We ran PBEsol on orthorhombic InFeCoZr2 (Cmmm, no. 65) and found that its formation energy is -0.31 eV/atom.

When the (001) rutile GeO2 surface (4.4 Å thin film) is calculated with HSE06@PBE, the electron affinity is 6.30 eV.

We ran LAK on W substituting for Ta in TaCd3 (P4/mmm) (under +0.5% of biaxial strain in the (001) plane, 1 in 8) and found that its density of states within about 0.4 eV of the Fermi level is 0.376 states/eV per atom.

We ran Stillinger-Weber (force field) on rhombohedral ordered Cd0.4Zn0.6S0.6Se0.4 (R3m, no. 160) and found that its elastic constant C44 is 33.57 GPa, its Poisson's ratio (Hill average) is 0.275, its longitudinal speed of sound in a polycrystal is 4.919 km/s, its transverse speed of sound in a polycrystal is 2.741 km/s and its elastic Debye temperature is 319.4 K.

We ran PBEsol on a sheet of NbSe2 and found that its lattice constant a is 3.418 Å and its height between the outermost atoms is 3.348 Å.

We ran rVV10 on a sheet of rhombohedral Mn2SbPSe6 (R3, no. 146) (1 ML) and found that its density of states within about 0.2 eV of the Fermi level is 0.341 states/eV per atom, its spin polarisation near the Fermi level is 94.33 % and its largest spin moment on one atom is 3.663 μB.

We ran PBEsol on a (001) film of RuCo (approx. thickness 12 Å, Mn instead of the outermost Ru) and found that its density of states within about 0.2 eV of the Fermi level is 1.406 states/eV per atom, its spin polarisation near the Fermi level is -2.00 % and its largest spin moment on one atom is 3.006 μB.

We ran PBEsol on alpha-Zr and found that its lattice constant a is 3.178 Å, its lattice constant c is 5.116 Å, its density is 6.771 g/cm³, its mean distance to the nearest neighbour is 3.148 Å and its shortest distance between two atoms is 3.148 Å. In experiments on it, a = 3.233, c = 5.146 Å (hcp (alpha), 298 K, synchrotron energy-dispersive XRD) and the density is 6.52 g/cm³ (α, hcp, 293 K).

We ran PBE on a neutral Si vacancy in zinc-blende Si0.5Ge0.5 (supercell size: 54 atoms, chemical potential limit: Ge-rich) (remark: doubtful) and found that its formation energy is 2.09 eV.

We ran PET-OMat-S (machine-learned potential) on marcasite-type RuAs2 (Pnnm, no. 58) and found that its formation energy is -0.36 eV/atom.

When a neutral Zr-on-Hg antisite (site 1 of 2) in hexagonal Hg6ScZr (P-6m2, no. 187) (simulation box of 24 atoms) is calculated with vdW-DF, the density of states within about 0.4 eV of the Fermi level is 0.655 states/eV per atom.

We ran PBE on the (110) monoclinic Ga2O3 surface (9.0 Å thin film) and found that its mean distance to the nearest neighbour is 1.858 Å, its distance between the film's outermost nuclei is 8.251 Å and its shortest distance between two atoms is 1.814 Å.

When cubic NbLi3S4 (P-43m, no. 215) is calculated with PBE, the shear modulus (Hill average) is 6.30 GPa, the Young's modulus (Hill average) is 15.68 GPa, the elastic constant C11 is 28.24 GPa, the elastic constant C12 is 1.19 GPa, the elastic constant C44 is 3.57 GPa and the Poisson's ratio (Hill average) is 0.244.

When a sheet of rhombohedral MnInPCl (R3m, no. 160) (2-layer) is calculated with rev-vdW-DF2, the density of states within about 0.2 eV of the Fermi level is 0.604 states/eV per atom, the spin polarisation near the Fermi level is -50.39 % and the largest spin moment on one atom is 2.787 μB.

When the (0001) trigonal Te surface (7.9 Å thin film) is calculated with PBE+D3(BJ) (remark: doubtful: it includes the strain energy of another functional's geometry), the surface energy is 0.88 J/m2.

We ran PBE on the (110) B2 AlFe surface (10.1 Å thin film) and found that its magnetic moment is 0.60 μB/atom.

When the (11-20) CuPt-type GaAs0.5Sb0.5 surface (6.3 Å thin film) is calculated with r²SCAN (remark: doubtful: it includes the strain energy of another functional's geometry), the surface energy is 0.61 J/m2.

We ran PBEsol on the (101) surface of WNi (P4/mmm) (10.8 Å film) and found that its density of states within about 0.2 eV of the Fermi level is 0.803 states/eV per atom.

When the (11-20) surface of Al3BiAsSb (P3m1) (4.3 Å film) is calculated with r²SCAN, the electron affinity is 3.56 eV.

We ran WC on a Pd-for-Co substitution (next to 4 Si and 4 V) in trigonal V2Co3Si4 (P-3m1, no. 164) (x_Pd = 16.7%) and found that its density of states within about 0.4 eV of the Fermi level is 0.596 states/eV per atom.

When the (001) tetragonal TiGeO4 surface (P-421m, no. 113) (17.6 Å thin film) is calculated with r²SCAN, the ionization potential is 6.01 eV.

We ran optB88-vdW on a sheet of Mg3ICl5 (P31m) (2 layers) (remark: doubtful) and found that its ionization potential is 7.58 eV.

When a sheet of monoclinic WNbTe4 (Cm, no. 8) (1 ML) is calculated with r²SCAN, the density of states within about 0.2 eV of the Fermi level is 0.569 states/eV per atom.

We ran PBEsol on CsCl-type CuY and found that its density of states within about 0.2 eV of the Fermi level is 0.599 states/eV per atom and its mean Fermi velocity is 5.696 10⁵ m/s.

We ran rev-vdW-DF2 on the (0001) beta-MoSi2 surface (P6222, no. 180) (11.0 Å thin film) and found that its work function is 4.45 eV. In the lab, MoSi2 (I4/mmm) shows a work function of 4.73 eV.

We ran PBE+D3(BJ) on W2MoS6 (Cm) and found that its computed smallest direct gap is 1.544 eV.

We ran PBE on the (100) surface of LuNi2Ge2 (I4/mmm) (6.0 Å film) and found that its computed band gap is 0.00 eV.

We ran MACE-MPA-0 (machine-learned potential) on the (100) orthorhombic MoGeSi surface (Cmmm, no. 65) (9.3 Å thin film) and found that its surface energy is 1.53 J/m2.

When a (100) film of MgF2 (approx. thickness 9 Å, Cl instead of the outermost F) is calculated with PBE, the electron affinity is 3.88 eV.

When a sheet of AlTaTe4 (P2/m) (2 layers) is calculated with PBE+D3(BJ), the work function is 4.96 eV.

When the (11-20) trigonal InCuSSe surface (P3m1, no. 156) (8.0 Å thin film) is calculated with PBE, the surface energy is 0.23 J/m2.

We ran PET-MAD-S 1.6+D3(BJ) (machine-learned potential) on a sheet of monoclinic ReMo2NbS8 (Pm, no. 6) (1 ML) and found that its formation energy is -0.94 eV/atom.